First-principles data

r2SCANh predicts that Al$_{15}$C$_8$BiS$_8$ (#5) has a computed bandgap of 0.70 eV.

HSE06 gives La$_{24}$ThTi$_{11}$O$_{60}$ (#6) a computed bandgap of 5.06 eV.

DD-RSH-CAM with spin-orbit coupling gives pseudowollastonite-type SrGeO3 (C2/c) a computed bandgap of 7.62 eV. In experiments on it, the band gap is 5.2 eV (optical transmission).

r²SCAN gives V3W3Si2 (R32) a computed bandgap of 0.00 eV.